Simulation summary

| formula | space group | system | theory | remark | result | observed |
|---|---|---|---|---|---|---|
| KY2CuS4 | Cmcm, orthorhombic | substitutional As on the S site (next to 4 Y), 1 in 16 | PBEsol | doubtful: the moment doesn't fit the electron count, so bands are partly filled on this k-mesh | total magnetization of the cell 0.753 μB; maximum atom-resolved spin moment 0.223 μB | - |
| TlH | - | sheet | PBE | - | workfunction 4.01 eV | - |
| ordered TiGa0.25Al0.75 | Pmmm, orthorhombic | substitutional Nb on the Ti site, 1 in 16 | PBE | - | DOS within ~0.4 eV of E_F 0.829 states/eV per atom | - |
| ordered SnS0.6Se1.4 | Cm, monoclinic | two-dimensional structure, 1 layer | PBE+D3(BJ) | doubtful | E_vac − E_CBM 5.23 eV | - |
| CsKTl2F6 | F-43m | - | PBE | - | volumetric mass density 5.136 g/cm^3; average distance from each atom to its closest neighbor 2.489 Å; unit cell dimension a 9.650 Å; average nearest-neighbor distance around Cs (CN = 12) 3.418 Å; average nearest-neighbor distance around K (CN = 12) 3.418 Å | - |
| TaGeSi | C2, monoclinic | - | PBE | - | DOS within ~0.2 eV of E_F 0.389 states/eV per atom | - |
| Sc2InGaO6 | P-3m1, trigonal | neutral O vacancy defect (next to 3 Ga and 1 Sc), 30-atom cell, from the pure elements | SevenNet-l3i5 (machine-learned potential) | - | E_form 3.43 eV | - |
| FeCoPt (11-20) surface | P3m1, trigonal | 4.0 Å film | PBEsol | - | workfunction 4.89 eV | - |
| 3R-NbSe2 | - | two-dimensional structure, 2 layers | PBEsol | - | workfunction 5.59 eV | NbSe2 (P63/mmc): work function 5.9 eV |
| ScSi2NbO8 | I-4m2 | Fe substituting for Si (site 1 of 2), 1 in 6 | r2SCAN | - | unit cell dimension a 6.522 Å; unit-cell edge length c 5.974 Å; average nearest-neighbor distance at the 4-coordinate dopant site 1.749 Å; atomic volume change ΔΩ/Ω_0 1.708 % | - |
| stishovite (SiO2) | P4_2/mnm, tetragonal | substitutional Ag on the Si site, 1 in 8 | PBE | doubtful | total magnetization of the cell 0.500 μB; maximum atom-resolved spin moment 0.192 μB | - |
| Ga2Al2SiO8 | C2/m, monoclinic | - | MACE-MPA-0+D3(BJ) (machine-learned potential) | - | isotropic shear modulus μ (Hill approximation) 89.51 GPa; VRH Young's modulus 230.6 GPa; ν_H 0.288; polycrystalline longitudinal sound velocity 8.314 km/s; transverse elastic wave velocity in the polycrystal 4.537 km/s; Debye characteristic temperature from elastic data 693.2 K | - |